Computed values

| formula | symmetry | case | method | calculated band gap [eV] | measured |
|---|---|---|---|---|---|
| Ag<sub>3</sub>Li | P6<sub>3</sub>/mmc | +3% equibiaxial strain in (0001) | PBE+D3(BJ)-ATM | 0.00 | - |
| BaCaSb<sub>4</sub> | Pm | -2% equibiaxial strain in (100) | PW91 | 0.00 | - |
| HfZrO4 | P-4m2 | +1.2% shear strain between [001] and [110] | GW (G0W0 from PBE) | 5.92 | - |
| Al<sub>3</sub>Ga<sub>5</sub>S<sub>2</sub>Se<sub>6</sub> | P3m1 | -1% equibiaxial strain in (0001) | DFT-LDA | 0.97 | - |
| K4NaCl5 | C2/m | +2% biaxial strain in the (001) plane, other dimensions held | HSE06@PBE | 6.14 | - |
| AlSb | I-4m2 | - | PBEsol+D3(BJ) | 0.00 | AlSb (phase not stated): band gap 1.6 eV (indirect, conduction minimum at X) |
| B<sub>2</sub>InN<sub>3</sub> | Cm | shear strain of +4.5% between the [100] and [010] directions | PBE0@PBE | 4.21 | - |
| C<sub>2</sub>SiTi | P3m1 | 38% unlike-species pairs, P3m1 ordering | DFT (PBE) | 1.15 | - |
| TaNbP2 | Pmm2 | Pmm2 order with 12% unlike pairs | r2SCAN meta-GGA | 0.00 | - |
| beta-NaFeO2-type GeN<sub>2</sub>Zn | - | ε_[010] = +3%, uniaxial | HSE06@PBE | 2.85 | unstrained GeN2Zn (Pna21): band gap 3.4 eV (direct) |
| CuILuN | P3m1 | - | DFT (PBE) | 1.33 | - |
| HfSSe | P3m1 | - | PBE+D3(BJ) | 0.54 | - |
| chalcopyrite CuGaSe2 | I-42d | - | optB88-vdW | 0.00 | band gap 1.68 eV (chalcopyrite) |
| BaFe<sub>2</sub>O<sub>6</sub>Pb | P4/mmm | - | HSE03 | 0.00 | - |
| MgO<sub>6</sub>Sn<sub>5</sub> | Cm | ε_[010] = +2.4%, uniaxial | RPBE | 1.31 | - |
| rutile GeO<sub>2</sub> | - | - | DFT (PBE) | 1.20 | band gap 4.68 eV (rutile, 10 K, optical absorption) |
| Al<sub>3</sub>B<sub>3</sub>N<sub>4</sub>Sb<sub>2</sub> | Amm2 | - | PBE+D3(BJ) | 0.00 | - |
| Pt<sub>2</sub>Se<sub>6</sub>Ti | P-3m1 | ε_[1-100] = -1.2%, uniaxial | GFN1-xTB (tight binding) | 0.00 | - |
| GeMg<sub>2</sub>O<sub>6</sub>Si | Cc | - | HSEsol | 5.36 | - |
| Bi<sub>2</sub>OSi<sub>2</sub> | I4/mmm | - | DFT (PBEsol) | 0.00 | - |
| Al<sub>5</sub>GaN<sub>6</sub> | P-6m2 | - | HSE06 hybrid DFT | 4.07 | - |
| Ba<sub>2</sub>O<sub>6</sub>PbZr | P4/mmm | with the lattice vectors of Ba<sub>2</sub>TiPbO<sub>6</sub> | r2SCAN meta-GGA | 1.33 | - |
| MgCdSSe | R3m | on the lattice of MgPbSSe | HSE06@PBE | 1.37 | - |
| HfO<sub>6</sub>SnSr<sub>2</sub> | P4/mmm | initially P4/mmm | DFT (PBE) | 2.72 | - |
| BaHf<sub>2</sub>O<sub>6</sub>Sr | Amm2 | - | HSE06@PBE | 5.39 | - |
| B<sub>7</sub>InN<sub>8</sub> | Amm2 | - | PBE0@PBE | 3.08 | - |
| Sc3AlN4 | Pmmm | - | optB88-vdW | 0.32 | - |
| HP3-S<sub>2</sub>Si | - | - | r2SCAN meta-GGA | 3.25 | - |
| Ir<sub>2</sub>MgO<sub>4</sub> | Fd-3m | +2% equibiaxial strain in (001) | HSE06@PBE | 2.54 | - |
| MnSe | Fm-3m | - | DFT-LDA | 0.00 | MnSe (NaCl type, Fm-3m): band gap 2.5 eV |
| C<sub>2</sub>Si<sub>2</sub>SnZr | Imm2 | - | optB88-vdW | 0.00 | - |
| rutile SnO2 | P42/mnm | +2.4% biaxial strain in the (110) plane, other dimensions held | GW (G0W0 from PBE) | 1.50 | unstrained SnO2 (P42/mnm): band gap 3.6 eV (300 K, optical) |